First-principles data

Within PBE, rutile magnesium difluoride ((001) biaxial strain, ε_∥ = -1.6%) is found to have a calculated widest DOS gap near the Fermi level E_F of 6.965 eV and a calculated energy separation between the highest filled and lowest empty states of 6.965 eV. When unstrained MgF2 (P42/mnm) is measured, the band gap is 12.0 eV.
Within PBE0@PBE, a neutral O vacancy (next to 1 Ge and 1 Ta) in NaGeTaO5 (C2/c) (32-atom cell) is found to have a calculated widest DOS gap near the Fermi level E_F of 4.776 eV and a calculated energy separation between the highest filled and lowest empty states of 4.776 eV.
Within PBEsol, O substituting for Cl in CsHClF (Ima2) (1 in 8) is found to have a calculated widest DOS gap near the Fermi level E_F of 3.434 eV and a calculated energy separation between the highest filled and lowest empty states of 1.123 eV.
A neutral vacancy on the aluminum sublattice (V_Al) (6-fold site) in andalusite (Al2SiO5) (32-atom host supercell) was studied in PBE, where its calculated widest DOS gap near the Fermi level E_F equals 4.201 eV and its calculated energy separation between the highest filled and lowest empty states equals 0.000 eV. Experiment gives undoped Al2SiO5 (andalusite, Pnnm) a band gap of 9.2 eV (300 K, normal-incidence specular reflectance).
A strontium substitutional on barium (Sr_Ba) in Pt2BaS3 (P4_12_12, no. 92) (substitution level 1/4) was studied in HSE06@PBE, where its calculated widest DOS gap near the Fermi level E_F equals 2.009 eV and its calculated energy separation between the highest filled and lowest empty states equals 2.009 eV.
A nanosheet of ordered Sb2S0.5SeTe1.5 was studied in HSE06@PBE, where its calculated widest DOS gap near the Fermi level E_F equals 1.056 eV and its calculated energy separation between the highest filled and lowest empty states equals 1.056 eV.
A neutral vacancy on the oxygen sublattice (V_O) (site 1 of 3) in ditantalum pentoxide (C2/m, no. 12) (28-atom host supercell) was studied in PBE, where its calculated widest DOS gap near the Fermi level E_F equals 2.443 eV and its calculated energy separation between the highest filled and lowest empty states equals 0.859 eV. Experiment gives undoped Ta2O5 (phase not stated) a band gap of 4.0 eV.
Neutral antisite silicon on the tin sublattice (Si_Sn) (site 2 of 3) in ordered Sn0.25Si0.25Ge0.5 (Cm, no. 8) (36-atom host supercell) was studied in HSE06, where its calculated widest DOS gap near the Fermi level E_F equals 0.502 eV and its calculated energy separation between the highest filled and lowest empty states equals 0.502 eV.
Within HSE06+D4, a cadmium substitutional on gallium (Cd_Ga) in ordered In0.5Ga0.25Al0.25N (I-4, no. 82) (substitution level 1/4) (remark: doubtful) is found to have a calculated widest DOS gap near the Fermi level E_F of 0.818 eV and a total magnetization of the cell of 1 μ_B.
Within PBE+D3, a neutral N vacancy in Ge3N4 (I-43d) (28-atom cell) is found to have a calculated widest DOS gap near the Fermi level E_F of 0.892 eV and a calculated energy separation between the highest filled and lowest empty states of 0.000 eV.
Within HSE06@PBE, ordered Sn0.5Si0.5O2 (Cmmm, no. 65) is found to have a calculated widest DOS gap near the Fermi level E_F of 4.130 eV and a calculated energy separation between the highest filled and lowest empty states of 4.130 eV.
Within PBE, a chlorine substitutional on selenium (Cl_Se) (next to 1 Cd and 3 Zn) in ordered Cd0.5Zn0.5Se (P3m1, no. 156) (25% Cl doping) is found to have a calculated widest DOS gap near the Fermi level E_F of 0.229 eV and a calculated energy separation between the highest filled and lowest empty states of 0.000 eV. As measured, undoped Cd0.5Zn0.5Se (alloy, F-43m) has a band gap of 2.1 eV (experimental value quoted from Adachi's 2009 compilation).
Within LAK, In3Al2P3As2 (Cm) is found to have a calculated widest DOS gap near the Fermi level E_F of 1.676 eV and a calculated energy separation between the highest filled and lowest empty states of 1.676 eV.
A tellurium substitutional on arsenic (Te_As) (next to 2 Al and 2 Ga) in AlGa2As3 (Imm2, no. 44) (substitution level 1/15) was studied in PBE, where its calculated widest DOS gap near the Fermi level E_F equals 0.520 eV and its calculated energy separation between the highest filled and lowest empty states equals 0.000 eV.
Within HSE06@PBE, a neutral W-on-Mo antisite (site 2 of 2) in WMo3Te8 (P-6m2) (36-atom cell) is found to have a calculated widest DOS gap near the Fermi level E_F of 1.114 eV and a calculated energy separation between the highest filled and lowest empty states of 1.114 eV.
Within r2SCANh, Ga3AlN4 (Pmc21) is found to have a calculated widest DOS gap near the Fermi level E_F of 3.419 eV and a calculated energy separation between the highest filled and lowest empty states of 3.419 eV. In the lab, Ga3AlN4 (alloy, P63mc) shows a band gap of 3.95 eV (film, 106 nm, 300 K, spectroscopic ellipsometry).